Simulation summary

SevenNet-l3i5 (machine-learned potential) gives A7 Sb (-1% (11-20) biaxial strain) (remark: without LO-TO splitting) a maximum zone-center phonon frequency (no LO-TO splitting) of 148 cm⁻¹. When unstrained Sb (R-3m) is measured, the highest zone-centre phonon is 150.8 cm⁻¹ (single crystal, 290 K, femtosecond pump-probe reflectivity).
PBEsol predicts that Sn3C5 (P-43m) has a density of states N(E) averaged over approximately E_F ± 0.2 eV of 0.195 states/eV per atom.
PET-OMAD-S (machine-learned potential) gives SnGe3Si8 (P3m1) a lowest zone-center optical phonon frequency (negative if imaginary) of 41.12 cm⁻¹, an average κ_L at 300 K of 27.62 W m⁻¹ K⁻¹, a phonon thermal conductivity perpendicular to the c-axis at 300 K of 33.48 W m⁻¹ K⁻¹, a c-axis κ_lat at 300 K of 15.89 W m⁻¹ K⁻¹ and a κ_l,avg (300 K, no isotope scattering) of 30.95 W m⁻¹ K⁻¹.
r²SCAN predicts that NbS (P-6m2) (+2% (10-10) biaxial strain) has an atomic volume of 16.0 Å^3/atom. In experiments on unstrained NbS (P-6m2), the volume is 15.55 Å³/atom (diffraction).